First-principles data

Formula & Space group & Case & Method & Remark & Result & experiment \\
\hline
GaAl$_2$B$_2$As$_5$ & No. 160 & - & PET-MAD-S 1.6 (machine-learned potential) & - & minimum optical phonon frequency ω$_{min}$ at the Γ point (imaginary modes negative) 57.45 cm-1 & - \\
AgSn2Sb3 & Cm & - & PBEsol & - & E$_f$ 0.10 eV/atom & - \\
NiTiO$_3$ (nickel titanium oxide) & No. 155 & R32 configuration, 88% heteroatomic pairs & PBEsol+U & not the ground state & magnetization M 0.40 μ_B/atom & NiTiO3 (R-3): saturation moment per atom = 0.446 μB (in a saturating field, 1.5 K, pulsed-field magnetisation) \\
CoNiAlSi$_2$ & No. 6 & - & PBEsol & - & electronic density of states near the Fermi level (within about 0.4 eV) 0.234 states/eV per atom; E − E(P2/c ordering) 1.771 meV/atom & - \\
BaPbAu2As2 & P-3m1 & - & r2SCAN & - & a 4.489 angstrom; c-axis lattice parameter 8.767 angstrom; calculated density 9.640 g/cm3; mean NN distance 2.842 angstrom; shortest Au nearest-neighbour distance 2.602 angstrom; longest Au–neighbour distance in the first coordination sphere 2.602 angstrom & - \\
Ni$_2$Cu$_3$Ag$_3$Al$_2$ & No. 6 & - & TM & - & magnetization M 0.07 μ_B/atom & - \\
Eu$_2$Ni$_3$ & No. 164 & - & SevenNet-l3i5 (machine-learned potential) & doubtful: it relaxed to a cell whose proportions differ from the given one's by over 8%; without LO-TO splitting & maximum zone-center phonon frequency (no LO-TO splitting) 291 cm-1 & - \\
Pt$_5$GaAs & No. 123 & shear strain of +3% between the [100] and [001] directions & r2SCAN & - & mean NN distance 2.575 angstrom; shortest As nearest-neighbour distance 2.492 angstrom; longest As–neighbour distance in the first coordination sphere 2.580 angstrom & - \\
Hf$_2$Ti$_2$SnS$_{10}$ & No. 12 & biaxially strained by +0.8% in the (100) plane & rev-vdW-DF2 & - & reciprocal of the direction-averaged inverse hole effective mass 0.671 m₀; strain energy per atom 0.664 meV/atom; mean biaxial stress (tension positive) 0.762 GPa & - \\
LiMnSbO & No. 51 & - & HSE06 & - & magnetization M 0.00 μ_B/atom & - \\
Hf$_4$InC$_3$ & No. 194 & - & PBEsol & - & volume 14.7 Å3/atom & - \\
BaZnSb$_2$ & No. 129 & - & PBEsol & - & volume 28.9 Å3/atom & - \\